DFT results

Calculations on Ge₂MnTe₄ (R3̄m) (+1.5% biaxial strain in (0001), no Poisson relaxation) with r2SCAN+rVV10 yield a calculated band gap of 0.00 eV.
With r2SCAN+rVV10, we obtain for Mn3Sn (Fm-3m) (-4.5% uniaxial strain along [001], other dimensions held) (remark: not the ground state) a calculated band gap of 0.00 eV. As measured, unstrained Mn3Sn (P63/mmc) has a band gap of 0 eV (a metal, no gap).
Calculations on Ga₂InS₃ (C2/m) with PBEsol+D3(BJ) yield a calculated band gap of 1.01 eV.
With GW (G₀W₀@HSE06), we obtain for Zn3InAlS6 (R3) a calculated band gap of 3.74 eV.
Calculations on La5Pb2O12 (C2/m) with DFT-HSE06 yield a calculated band gap of 0.00 eV.
With HSEsol, we obtain for CCd₃N₂Ni₉ (P3̄m1) a calculated band gap of 0.00 eV.
Calculations on AgAu₂Pd₇Sn₂ (Cm) with DFT-HSE06 yield a calculated band gap of 0.00 eV.
Calculations on C₈H₁₀ClN₃O (P1̄) (at 1.5 gigapascals) with HSE06+D3(BJ) yield a calculated band gap of 3.65 eV.
Calculations on AlAs₃Ga₃N (P3m1) with DFT-HSE06 yield a calculated band gap of 0.00 eV.
With MVS, we obtain for AlBaCuLuO₅ (P4mm) a calculated band gap of 0.00 eV.
With HSE06+D3(BJ), we obtain for GaInS₃ (Cmc2₁) ((010) in-plane biaxial strain of -1.2%) a calculated band gap of 2.98 eV. In the lab, unstrained GaInS3 (P61) shows a band gap of 2.73 eV (imaging spectroscopic ellipsometry).
Calculations on rock-salt YN (Fm-3m) (-1% uniaxial strain along [001]) with PBE0 yield a calculated band gap of 1.69 eV. In the lab, unstrained YN (Fm-3m) shows a band gap of 1.5 eV.